At the HISS level, GdErB3C2 (space group Pmmm) (2 + 2 superlattice) shows a computed band gap of 0.00 eV.

At the DFT-HSE06 level, CrMnO$_{4}$ (space group Cmcm) (remark: not the ground state) shows a computed band gap of 0.52 eV.

According to BEEF-vdW, Li$_{2}$Nb$_{2}$FeRuPb$_{2}$ (space group P$\bar{4}$m2) (superlattice with a 1 + 1 repeat) has a computed band gap of 0.53 eV.

According to DFT-PBEsol, CsKAu2Cl8 (space group P-1) (2 + 2 superlattice) has a computed band gap of 1.94 eV.

According to vdW-DF-cx, TiPt$_{2}$Se$_{3}$S$_{3}$ (space group R3) (superlattice with a 1 + 1 repeat) has a computed band gap of 0.89 eV.

In experiments on Ti3Pt (Pm-3n), the band gap is 0 eV (a metal, no gap). According to optB86b-vdW, A15 Ti$_{3}$Pt has a computed band gap of 0.00 eV.

At the WC level, In$_{2}$BiAs (space group P$\bar{4}$m2) shows a computed band gap of 0.00 eV.

At the PBEsol+DMFT level, Nb2Co (space group I4/mcm) shows a computed band gap of 0.00 eV.

At the DFT-PBEsol level, SrMgPF (space group P4/nmm) shows a computed band gap of 1.67 eV.

According to r2SCANh, lead diselenide (space group Pnnm) has a computed band gap of 1.07 eV.

According to r2SCAN+D4, ordered Ba$_{2}$Zn$_{0.5}$Cd$_{0.5}$ (space group P4/mmm) (superlattice with a 1 + 1 repeat) has a computed band gap of 0.00 eV.

At the DFT-r2SCAN level, TiGeO$_{4}$ (space group P2$_{1}$) (superlattice with a 2 + 2 repeat) shows a computed band gap of 4.51 eV.

At the SCAN level, Ca$_{2}$ZnCdP$_{2}$ (space group Cm) (superlattice with a 1 + 1 repeat) shows a computed band gap of 1.11 eV.

According to DFT-PBEsol, Sc2AgCu (space group Cmcm) has a computed band gap of 0.00 eV.

At the r2SCAN-L level, Zr6Si2BC (space group C2/m) (1 + 1 superlattice) shows a computed band gap of 0.00 eV.

At the mBEEF level, Ag$_{3}$Pt (space group Pm$\bar{3}$m) shows a computed band gap of 0.00 eV.

At the DFT (LDA) level, TaTi (space group P4/nmm) (4 + 4 superlattice) shows a computed band gap of 0.00 eV.

According to TM, LiCuGeSe$_{3}$ (space group P1) (superlattice with a 1 + 1 repeat) has a computed band gap of 0.33 eV.

At the DFT-HSE06 level, lithium niobite (space group P6$_{3}$/mmc) shows a computed band gap of 2.47 eV.

At the SG4 level, Cu$_{2}$SnSTe$_{2}$ (space group Imm2) shows a computed band gap of 0.00 eV.

At the GW (G0W0@r2SCAN) level, IrSnSe (space group P21/c) shows a computed band gap of 1.00 eV.

In the lab, NbAs2 (C2/m) shows a band gap of 0 eV (a metal, no gap). According to DFT-HSE06, niobium diarsenide (space group C2/m) has a computed band gap of 0.00 eV.

At the HISS level, VCoSi2 (space group P4/nmm) shows a computed band gap of 0.00 eV.

At the WC level, SrLiIn$_{2}$Sn (space group I4mm) shows a computed band gap of 0.00 eV.